[r2SCAN] Ba3CdTa2O9 [P-3m1]: 5p-projected electron count per Ba site in the occupied bands = 5.9, occupied Ba 5p band centre relative to the VBM = -10.58 eV, 4d-projected electron count per Cd site in the occupied bands = 9.9, occupied Cd 4d band centre relative to the VBM = -6.00 eV, 5d-projected electron count per Ta site in the occupied bands = 2.4, occupied Ta 5d band centre relative to the VBM = -3.21 eV
[HSE06] CsCmTe2 [R-3m, rhombohedral]: calculated band gap = 2.0 eV
[r2SCAN] CaScGe2 [Amm2, orthorhombic]: mean imaginary dielectric constant ε₂ due to interband transitions at wavelengths of 800 to 2500 nm = 17
[r2SCAN] Nb (niobium metal) [Fddd, orthorhombic]: cell volume per atom = 18 Å³ per atom; vs observed: Nb (Im-3m): volume = 18.56 Å³/atom (diffraction)
[r2SCAN] Co2Zn [P-3m1]: cell volume per atom = 12 Å³ per atom
[r2SCAN] Y5Ru4Sn [P4/mmm, tetragonal]: closest Y–Ru contact distance = 2.90 Å, closest Y–Sn contact distance = 3.29 Å
[HSE06] IOF3 (iodine oxide trifluoride) [P212121, orthorhombic]: calculated direct gap E_g^dir = 4.93 eV, calculated band gap including spin-orbit coupling = 4.51 eV, calculated spin-orbit-corrected direct band-gap energy = 4.58 eV
[r2SCAN] Mn3Co3Ga2 [Pmmm, orthorhombic]: mean Bader atomic volume of manganese = 11.7 Å^3, mean Bader atomic volume of cobalt = 12.8 Å^3, mean Bader atomic volume of gallium = 14.3 Å^3
[r²SCAN+U] Li4Cu3Mn(PO4)4 [Pm]: formation energy per atom = -2.2 eV per atom
[r2SCAN] Dy3NiGaSe7 [P63, hexagonal] (remark: 4f levels left out): calculated direct gap E_g^dir = 1.33 eV
[r2SCAN] Mg2PdAu2 [C2/m, monoclinic] (remark: elastically unstable): 11 component of the elastic stiffness tensor in Voigt notation = 176 GPa, 12 component of the elastic stiffness tensor in Voigt notation = 88.9 GPa, 13 component of the elastic stiffness tensor in Voigt notation = 68.5 GPa, 22 component of the elastic stiffness tensor in Voigt notation = 174 GPa, 23 component of the elastic stiffness tensor in Voigt notation = 67.3 GPa, 33 component of the elastic stiffness tensor in Voigt notation = 178 GPa
[r2SCAN] PdCuSb4 [P21/c, monoclinic]: volume-normalised absorption cross-section of a small spherical particle in water over 400–700 nm = 9.9 μm²/μm³, volume-normalised absorption cross-section of a small spherical particle in water over 700–1350 nm = 3.1 μm²/μm³